Within r2SCAN meta-GGA, GaAl3P3As (Pmm2) is found to have a unit cell dimension a of 3.906 Å, a b-axis length of 3.906 Å, a unit-cell edge length c of 11.04 Å, a crystallographic density Dx of 3.142 g/cm^3 and an average nearest-neighbor distance of 2.384 Å.

RbKGaF₅ (Pmmm) was studied in TM, where its theoretical minimum direct band gap equals 5.732 eV.

Within optPBE-vdW, Y3LuO6 (P3m1) is found to have a theoretical VBM–CBM gap of 4.23 eV.

Ta₂Al₅Co (Cmmm) was studied in optB86b-vdW (remark: not the ground state; doubtful: it includes the strain energy of another functional's geometry), where its enthalpy of formation equals -0.17 eV/atom.

Within DFT (PBEsol), CsNaTeBr₄Cl₂ (C2) is found to have an enthalpy of formation of -1.17 eV/atom.

Within mBEEF, Zr₄SnC₂Sb (P6̄m2) is found to have a mean atomic volume of 17.7 Å³ per atom.

Within r2SCAN meta-GGA, La₃P₂Se (C2/m) is found to have an electronic DOS in a window of about ±0.4 eV centered on the Fermi energy of 0.330 states/eV per atom and a highest Γ-point phonon frequency of the simulation cell of 266.0 cm⁻¹.

Within HSE06 hybrid DFT, hexagonal VB₂ is found to have a theoretical VBM–CBM gap of 0.00 eV. Experimentally, VB2 (P6/mmm) has a band gap of 0 eV (a metal, no gap).

Mn₄SSe₃ (Cm) (with the lattice vectors of Zn₄SSe₃) was studied in r2SCAN meta-GGA, where its average nearest-neighbor distance equals 2.395 Å and its mean distance d_avg of the 4 nearest atoms from the Mn site equals 2.424 Å.

Mo₄ZnSiC₂ (P6̄m2) was studied in DFT (PBEsol), where its lowest zone-center optical phonon frequency (negative if imaginary) equals 86.71 cm⁻¹, its e-ph resistivity at 300 K (I ∥ ab) equals 28.53 μΩ cm, its c-axis resistivity due to electron-phonon scattering at 300 K equals 203.2 μΩ cm, its electron-phonon coupling constant λ equals 0.800 and its electronic MFP λe (T = 300 K) equals 3.189 nm.

Rb2H2Te (C2/c) (+1.6% biaxial strain in the (100) plane, other dimensions held) was studied in r2SCAN meta-GGA, where its average nearest-neighbor distance equals 2.448 Å, its shortest Rb–neighbor distance in the first coordination shell equals 3.511 Å and its d_max from Rb to its first coordination shell equals 4.421 Å.

CoNiCuAl2 (P3m1) was studied in AM05, where its enthalpy of formation equals -0.26 eV/atom.

Within DFT (PBEsol), BeNbOsGa (F4̄3m) (remark: without LO-TO splitting) is found to have a highest Γ-point phonon frequency of 349 cm⁻¹.

Within DFT (PBEsol), Cu2ZnBr4 (P-42m) (at 1.5 GPa) is found to have a lowest zone-center optical phonon frequency (negative if imaginary) of 44.32 cm⁻¹.

BaYF₅ (P4/mmm) ((001) in-plane biaxial strain of -0.75%) was studied in HSE06 hybrid DFT, where its theoretical minimum direct band gap equals 8.768 eV.

Within DFT (PBEsol), Ta₃Cu₂ (I4/mmm) (with the lattice vectors of V₃Cu₂) is found to have a lowest zone-center optical phonon frequency (negative if imaginary) of 131.7 cm⁻¹.

BaSi₂ (P4₃32) was studied in GW (G0W0 from r2SCAN) (remark: doubtful), where its theoretical VBM–CBM gap equals 0.34 eV. Experiment gives BaSi2 (orthorhombic BaSi2 type, Pnma) a band gap of 1.3 eV (300 K, indirect).

stannite-type Cu₂HgSnTe₄ was studied in HSE06 hybrid DFT, where its theoretical VBM–CBM gap equals 0.41 eV.

Li₂ZrF₆ (P3̄1m) was studied in r2SCAN+D3(BJ), where its mean clamped-ion dielectric constant equals 2.279, its static refractive index n(0) averaged over directions equals 1.510 and its refractive index difference ne − no equals 0.008.

ScPd₂Zn (P4/mmm) was studied in r2SCAN meta-GGA, where its lowest zone-center optical phonon frequency (negative if imaginary) equals 111.1 cm⁻¹, its e-ph resistivity at 300 K (I ∥ ab) equals 29.89 μΩ cm, its c-axis resistivity due to electron-phonon scattering at 300 K equals 10.06 μΩ cm, its electron-phonon coupling constant λ equals 0.321 and its electronic MFP λe (T = 300 K) equals 7.237 nm.

Within MACE-MPA-0 (machine-learned potential), Hf₂NbIn (P4/mmm) is found to have a K0 of 112 GPa.

Ni2SnSb (P-6m2) (+1.2% biaxial strain in the (0001) plane) was studied in HSE06 hybrid DFT, where its electronic DOS in a window of about ±0.2 eV centered on the Fermi energy equals 0.371 states/eV per atom and its mean carrier speed at the Fermi energy equals 8.706 10⁵ m/s.

SrAuSi (P6̄m2) was studied in PET-OMat-S (machine-learned potential), where its lowest zone-center optical phonon frequency (negative if imaginary) equals 91.67 cm⁻¹.

TaMn₄Ru (F4̄3m) ((111) in-plane biaxial strain of +1%) was studied in rVV10, where its electronic DOS in a window of about ±0.2 eV centered on the Fermi energy equals 1.078 states/eV per atom, its strain energy equals 3.521 meV per atom and its average of the two in-plane principal stresses (tension taken as positive) equals 4.617 GPa.

YSc2InN4 (Pmmm) (+0.75% biaxial strain in the (010) plane) was studied in TM, where its mean atomic volume equals 12.7 Å³ per atom.

Within r2SCAN meta-GGA, Mo₃WN₈ (P6̄m2) is found to have a theoretical VBM–CBM gap of 1.09 eV.

Within HSE06 hybrid DFT, YLaAl₂O₆ (R3̄) is found to have a theoretical minimum direct band gap of 5.595 eV.

Pb4CdSTe4 (R-3m) was studied in r2SCAN meta-GGA, where its CBM effective mass equals 0.19 mₑ.

Within TM, Ba₆Se₃Te₂S (C2/m) is found to have a mean atomic volume of 37.6 Å³ per atom.

Cr₃Al (Fm3̄m) (with the lattice vectors of Co₃Al) was studied in OFR2 (remark: doubtful), where its magnetization M equals 0.71 μ_B/atom.

Within DFT (PBEsol), Hf₂NbC₂N (I4mm) is found to have a resistivity ρ at 300 K of 21.3 μΩ cm.

Within DFT-LDA, TaIrRhZn (I4̄m2) is found to have an electronic DOS in a window of about ±0.2 eV centered on the Fermi energy of 0.297 states/eV per atom and a mean carrier speed at the Fermi energy of 7.115 10⁵ m/s.